Calculated properties

Calculations on cubic MgRh4Y (F-43m) with DFT (r2SCAN) yield a density of states within about 0.2 eV of the Fermi energy of 0.734 states/eV per atom, an isotropically averaged Drude plasma energy of 4.609 eV and a direction-averaged ρλ of 11.40 10⁻¹⁶ Ω m². With MS-B86bl, we obtain for Fe2AlSi (P4/mmm) (-1.2% biaxial strain in the (100) plane) a density of states within about 0.2 eV of the Fermi energy of 0.796 states/eV per atom, a mean Fermi speed of 2.843 10⁵ m/s, an energy relative to the unstrained structure of 3.773 meV atom⁻¹ and a direction-averaged in-plane stress σip (positive for tension) of -5.176 GPa. Calculations on ZrAgIn (F-43m) with MACE-MPA-0 (machine-learned potential) (remark: without LO-TO splitting) yield a highest-frequency Γ mode without LO–TO splitting of 156 cm^-1. With hybrid DFT (HSE06), we obtain for WZr3C4 (Amm2) a volume of 15.3 A^3/atom. With SevenNet-l3i5 (machine-learned potential), we obtain for Sr2CaInN3 (P4/mmm) a softest optical mode frequency at q = 0 (negative if unstable) of 43.71 cm^-1. Calculations on Nb2Mo4CuPt (Pmmm) with DFT (r2SCAN) yield a volume of 15.6 A^3/atom. With hybrid DFT (HSE06), we obtain for trigonal Au2Ge2TiY (P3m1) (remark: doubtful: it includes the strain energy of another functional's geometry) an enthalpy of formation of -0.64 eV per atom. Calculations on CaSeO4 (I41/a) with hybrid DFT (HSE06) yield a calculated VBM–CBM gap of 5.63 eV. With DFT (LDA), we obtain for monoclinic Cu2LiS3SeV (Cm) an enthalpy of formation of -0.80 eV per atom. With DFT-PBEsol, we obtain for Mn3Pb (Fm-3m) (remark: not the ground state) a density of states within about 0.2 eV of the Fermi energy of 0.983 states/eV per atom, a mean Fermi speed of 1.973 10⁵ m/s, a degree of spin polarisation around EF of 39.89 %, a C11 of 131.6 GPa, a C12 of 144.0 GPa and a C44 of 46.68 GPa. With PET-OMat-S (machine-learned potential), we obtain for rhombohedral GeNiO6Y2 (R-3) a polycrystalline shear modulus in the Voigt-Reuss-Hill approximation of 53.52 GPa, a Young's modulus E in the Hill approximation of 141.2 GPa, a C11 of 263.7 GPa, a C12 of 139.9 GPa, a C13 of 56.72 GPa and a C33 of 183.7 GPa. With hybrid DFT (HSE06), we obtain for orthorhombic BaGa2GeIn (Imm2) a density of states within about 0.2 eV of the Fermi energy of 0.263 states/eV per atom. With BEEF-vdW, we obtain for HfZrSn (P4/nmm) an enthalpy of formation of -0.35 eV per atom. With DFT (LDA), we obtain for tetragonal AlInSc3Zn (I4/mmm) (remark: doubtful: it includes the strain energy of another functional's geometry) a ΔH_mix relative to Sc3ZnAl2 (P4/mmm) and Sc3ZnIn2 (P4/mmm) of 11.98 meV atom⁻¹. Experiment gives Ag2HgI4 (I-4) a band gap of 2.45 eV (nanostructure, diffuse reflectance). Calculations on tetragonal Ag2HgI4 (silver mercuric iodide) (P-42m) with HSE06@PBE yield a calculated VBM–CBM gap of 2.01 eV. In experiments on unstrained PtTe (R-3m), the band gap is 0 eV (a metal, no gap). Calculations on PtTe (R-3m) (+2.4% uniaxial strain along [1-100], other dimensions held) with HSE06+D3(BJ) yield a calculated VBM–CBM gap of 0.00 eV.